Computed values

compound & space group & case & theory & remark & result & expt. \\
\hline
Co3C & Pnma & - & r2SCAN & - & magnetic moment 0.97 μB/atom & - \\
NbMo & Pm-3m & - & PBE & - & density of states within about 0.2 eV of the Fermi level 0.587 states/eV per atom; mean Fermi velocity 8.372 10⁵ m/s; shear modulus (Hill average) 80.41 GPa; Young's modulus (Hill average) 214.6 GPa; elastic constant C11 377.1 GPa; elastic constant C12 135.4 GPa & - \\
InGaAlN$_3$ & P3m1, No. 156 & -0.75% equibiaxial strain in (0001) & PBE & - & volume 12.7 Å³/atom & - \\
ZrNb$_2$N$_3$ & I4/mmm, No. 139 & - & optB88-vdW & - & calculated band gap 0.00 eV & - \\
SnGeBi$_2$Te$_5$ & R3m, No. 160 & +2.4% equibiaxial strain in (0001) & rev-vdW-DF2 & - & lattice constant a 4.456 Å; lattice constant c 53.24 Å; density 6.787 g/cm³; mean distance to the nearest neighbour 3.054 Å; shortest distance from Te to its first shell of neighbours 2.913 Å; longest distance from Te to its first shell of neighbours 3.315 Å & - \\
In$_4$P$_3$As & I-42m, No. 121 & - & PBE0 & - & calculated smallest direct gap 1.755 eV & - \\
SnGeSi$_2$Se$_8$ & Imm2, No. 44 & - & PBEsol & - & volume 23.2 Å³/atom & - \\
AgAu$_2$ & Cmcm, No. 63 & +1% equibiaxial strain in (001) & PBE & - & longest distance from Ag to its first shell of neighbours 2.956 Å; strain normal to the (001) plane -1.535 % & - \\
ZrHfO4 & R-3m & - & PBEsol & - & formation energy -3.51 eV/atom & - \\
Sc$_2$Ge$_2$Te$_5$ & P-3m1, No. 164 & - & rev-vdW-DF2 & - & formation energy -0.69 eV/atom & - \\
WN & P6$_3$mc, No. 186 & -3.6% equibiaxial strain in (0001) & PET-MAD-S 1.6 (machine-learned potential) & without LO-TO splitting & highest zone-center phonon 726 cm-1 & - \\
Fe$_3$Si & Pm-3n, No. 223 & - & PET-OMat-S (machine-learned potential) & - & volume 11.4 Å³/atom & Fe3Si (Fm-3m): volume 11.34 Å³/atom (diffraction) \\